Calculated properties

cubic InI (Fm$\bar{3}$m, no. 225) by PBEsol → E$_{f}$ -0.54 eV per atom [observed: InI (Cmcm): formation enthalpy -27.8 kcal/mol (298 K)]
rhombohedral MnCd$_{4}$S$_{5}$ (R3m, no. 160) by LDA → calculated band-gap energy 0.00 eV
LaCrO3 (Pnma), at the lattice parameters of YCrO3 by PBE0 → largest single-site spin moment (m$_{max}$) 2.358 Bohr magnetons [observed: unstrained LaCrO3 (orthorhombic perovskite, Pnma): ordered moment 2.5 μB (for Cr, neutron diffraction)]
trigonal ZnMnS$_{2}$ (P$\bar{3}$m1, no. 164) by PET-OMat-S (machine-learned potential) (remark: not the ground state) → softest optical mode frequency at q = 0 (negative if unstable) 55.00 cm-1
Sn5Si3 (P-43m) by LDA → calculated band-gap energy 0.00 eV
NbInS2 (P-6m2) by r2SCAN → near-Fermi-level density of states (DOS, window half-width ≈ 0.2 eV) 0.303 states/eV per atom
Co (Fm-3m) by CHGNet 0.3.0 (machine-learned potential) → longitudinal wave speed c$_{L}$ in a polycrystal 4.475 km/s, isotropic aggregate V$_{S}$ 2.244 km/s, θ$_{D}$^el 339.5 K [observed: Debye temperature 410 K (cubic); Co (P63/mmc): longitudinal speed of sound 5.732 km/s; Co (hcp, P63/mmc): transverse speed of sound 3037 m/s (polycrystal)]
cubic NiPtSi (F$\bar{4}$3m, no. 216), at 20 GPa by revPBE → near-Fermi-level density of states (DOS, window half-width ≈ 0.2 eV) 0.566 states/eV per atom, average v$_{F}$ 7.078 10⁵ m/s
clinopyroxene MgCaSi$_{2}$O$_{6}$, -0.75% uniaxial strain along [010] by PBE → distance from calcium to the furthest atom in its first coordination sphere 2.811 Å, mean transverse strain ε$_{trans}$ 0.171 %
monoclinic SeS$_{2}$ (C2, no. 5), +2% biaxial strain in the (010) plane by PBE+D3(BJ) → lattice constant a 7.276 Å, unit-cell parameter b 4.181 Å, c 9.498 Å, theoretical density 3.289 g/cm³, mean nearest-neighbour (NN) spacing 2.151 Å, shortest Se nearest-neighbour distance 2.284 Å
LaSc2S4I (P4/mmm), -3% uniaxial strain along [100], other dimensions held by PBEsol (remark: doubtful) → mean electronic dielectric constant ε$_{∞}$ 6.451, static refractive index n(0) averaged over directions 2.540
rhombohedral NbSi$_{4}$CGe$_{4}$ (R3m, no. 160) by PBEsol → E$_{f}$ 0.34 eV per atom
tetragonal Zr$_{2}$Hf$_{5}$C$_{7}$ (I4/mmm, no. 139) by PET-OMAD-S (machine-learned potential) → second-order elastic constant C$_{44}$ 120.4 GPa
orthorhombic BeLi$_{2}$SiO$_{4}$ (C222$_{1}$, no. 20), -1% biaxial strain in the (001) plane by PBEsol → volume 9.0 Å³ per atom [observed: unstrained BeLi2SiO4 (Pc): volume 8.88 Å³/atom (diffraction)]
RbYV2O6 (P4/mmm) by r2SCAN → DOS at the Fermi level 0.275 states/eV per atom, spin polarization near the Fermi level 100 %, largest single-site spin moment (m$_{max}$) 0.845 Bohr magnetons
NbW2MoSe8 (P3m1) by PBE (remark: doubtful: it includes the strain energy of another functional's geometry) → E$_{f}$ -0.62 eV per atom
rhombohedral BiLiO$_{2}$ (R$\bar{3}$m, no. 166) by PBE → softest optical mode frequency at q = 0 (negative if unstable) -179.8 cm-1, mean electronic dielectric constant ε$_{∞}$ 6.234
CsCl-type HgLa, +3% biaxial strain in the (001) plane, other dimensions held by r2SCAN (remark: without LO-TO splitting) → ω$_{max}$(Γ) 60 cm-1
monoclinic Zn$_{2}$HgCd$_{3}$S$_{6}$ (Cm, no. 8) by RPBE → electron effective mass 0.15 m_e
L12 Cu$_{3}$Pd by PBEsol (remark: without LO-TO splitting) → ω$_{max}$(Γ) 250 cm-1
Fe5CoSe6 (P-3m1) by PBE → net magnetization 1.07 μB/atom
Cd2SSe (P4/mmm) by r2SCAN (remark: doubtful: the gap is so narrow that the bands may be crossed or inverted) → calculated band-gap energy 0.12 eV
tetragonal Al$_{2}$BiScO$_{6}$ (I$\bar{4}$2m, no. 121) by LDA → hole conductivity effective mass (directional harmonic mean) 0.914 m_e
Ti$_{3}$S$_{4}$Se$_{2}$, two-dimensional (2D) nanosheet by PBEsol → near-Fermi-level density of states (DOS, window half-width ≈ 0.2 eV) 0.224 states/eV per atom
cubic TaP (Fm$\bar{3}$m, no. 225) by MS2 → volume 15.9 Å³ per atom
cubic Sn$_{3}$N$_{4}$ (I$\bar{4}$3d, no. 220) by PBEsol (remark: doubtful: the gap is so narrow that the bands may be inverted) → hole conductivity effective mass (directional harmonic mean) 0.887 m_e
rhombohedral InSc$_{6}$N$_{7}$ (R$\bar{3}$m, no. 166), +3% biaxial strain in the (0001) plane by PBEsol → volume 11.9 Å³ per atom
monoclinic TiHfSe$_{4}$ (Pm, no. 6) by SevenNet-0 (machine-learned potential) → volume 22.1 Å³ per atom
tetragonal SnGeSi$_{2}$P$_{4}$ (I$\bar{4}$, no. 82) by LDA (remark: doubtful: it includes the strain energy of another functional's geometry) → E$_{f}$ 0.06 eV per atom
monoclinic Mo$_{3}$WS$_{6}$Se$_{2}$ (Pm, no. 6) by PBE+D3(BJ) → average W-site bond length (6 nearest neighbors) 2.444 Å
rhombohedral YbBaPI (R3m, no. 160) by MACE-MPA-0+D3(BJ) (machine-learned potential) → isotropic shear modulus μ (Hill approximation) 22.89 GPa, Young's modulus E in the Hill approximation 57.54 GPa, second-order elastic constant C$_{11}$ 68.47 GPa, second-order elastic constant C$_{12}$ 20.25 GPa, second-order elastic constant C$_{13}$ 28.93 GPa, second-order elastic constant C$_{33}$ 61.62 GPa
trigonal MoW$_{2}$SnS$_{8}$ (P3m1, no. 156), -3% uniaxial strain along [11-20] by r²SCAN+D3(BJ) → mean transverse strain ε$_{trans}$ 0.619 %